Task: estimate the r2SCAN result for Cs2Na4Te3 (I4/mmm).
Answer: E_form -1.20 eV atom⁻¹

Q: What does r2SCAN+rVV10 give for EuCuBi (P6₃/mmc)?
A: The maximum local moment m_max is 6.89 Bohr magnetons, the saturation magnetic polarisation Js is 1.06 T, the magnitude of the spin polarisation P at the Fermi energy is 95 % and the E(lowest non-FM order) − E(FM) is 6 meV per magnetic atom.
Measurements on it find a saturation moment per atom of 2.43 μB (hexagonal ZrBeSi-type, single crystal, in a saturating field, along c, 2 K, isothermal magnetisation up to 16 T).

Q: What does r2SCAN+rVV10 give for Ca₄Pb₃Te₂I₁₀ (P-3m1)?
A: The cell volume per atom is 39.5 Å³/atom.

Q: What does r2SCAN give for Sc₂CoBe₂ (Immm)?
A: The shear modulus G is 48 GPa and the modulus of elasticity is 124 GPa.

Q: What does HSE06, on the structure from r2SCAN+rVV10 give for ordered Mg₀.₈Cd₀.₂S (R-3m)?
A: The high-frequency dielectric constant (HSE06) is 5.35.

Q: What does r2SCAN give for Th₂Ni₁₇ (R-3m)?
A: The calculated band gap is 0.00 eV.

Task: estimate the r2SCAN result for Fe₂O(AsO₄) (I4₁/amd).
Answer: cell volume per atom 12.1 Å³/atom

Q: What does r2SCAN give for perovskite potassium magnesium fluoride?
A: The shear modulus G is 51 GPa and the modulus of elasticity is 127 GPa.
Experiment gives it a shear modulus of 48.9 GPa (298 K, ultrasonic pulse superposition).

Task: estimate the r2SCAN result for La₃HgN (Imma).
Answer: compression modulus 69 GPa

Q: What does r2SCAN give for GdPt2Ge2 (P4/nmm)?
A: The E_form is -0.93 eV atom⁻¹.

Q: What does r2SCAN give for Sc₂Hf₂Ru₇As₆ (Fmmm)?
A: The E_form is -0.79 eV atom⁻¹.

Task: estimate the HSEsol result for KMgInSb₂ (P2/m).
Answer: calculated band gap 0.66 eV

Q: What does PBE+U give for Mn₂FeCl₆ (P4₂/mnm)?
A: The stabilization energy of the best altermagnetic state over the best non-altermagnetic state is 5.7 meV per magnetic atom, the average altermagnetic spin splitting is 0.058 eV and the largest altermagnetic splitting between spin-up and spin-down bands is 0.30 eV.

Task: estimate the r2SCAN result for Tl₂Ag₅O₆ (P-31m).
Answer: E_form -0.38 eV atom⁻¹

Task: estimate the r2SCAN result for Ho₅In₃ (P4/mbm) (remark: 4f moments left out; the magnetic order is undecided).
Answer: maximum local moment m_max 0.20 Bohr magnetons, saturation magnetic polarisation Js 0.04 T and magnitude of the spin polarisation P at the Fermi energy 3 %

Task: estimate the r2SCAN+rVV10 result for YMn₄Ga₂Ge₂ (I4/mmm).
Answer: E_form -0.42 eV atom⁻¹

Task: estimate the PBEsol+DMFT at 600 K result for hausmannite (trimanganese tetraoxide) (double counting: following, kelvin: 600).
Answer: proportion of states on the magnetic ions at that gap's poorer edge 61 %

Task: estimate the HSE06 result for Tl₂PdBr₄ (P4/mmm).
Answer: calculated band gap 1.41 eV

Task: estimate the r2SCAN result for TmHf₅NiTe₂ (Amm2).
Answer: theoretical density 12.08 g/cm^3, energy relative to competing phases 100 meV atom⁻¹ and total density of states (TDOS) at EF 0.57 per eV per atom

Task: estimate the r2SCAN+U result for Sr₂NiUO₆ (C2/m).
Answer: maximum local moment m_max 1.69 Bohr magnetons, saturation magnetic polarisation Js 0.00 T and E(lowest non-FM order) − E(FM) -1 meV per magnetic atom

Task: estimate the r2SCAN result for MgRh₆Sb₄ (P-6m2).
Answer: net magnetization 0.00 μB/atom

Task: estimate the r2SCAN result for OsInGa₂ (Pmn2₁).
Answer: energy relative to competing phases 16 meV atom⁻¹

Task: estimate the r2SCAN+rVV10 result for KCu₂I₃ (Cmcm).
Answer: cell volume per atom 31.9 Å³/atom

Q: What does r2SCAN+U give for LiNiIrO₄ (Imma) (element: Li)?
A: The calculated electronic band gap of the fully Li-deintercalated structure is 0.00 eV.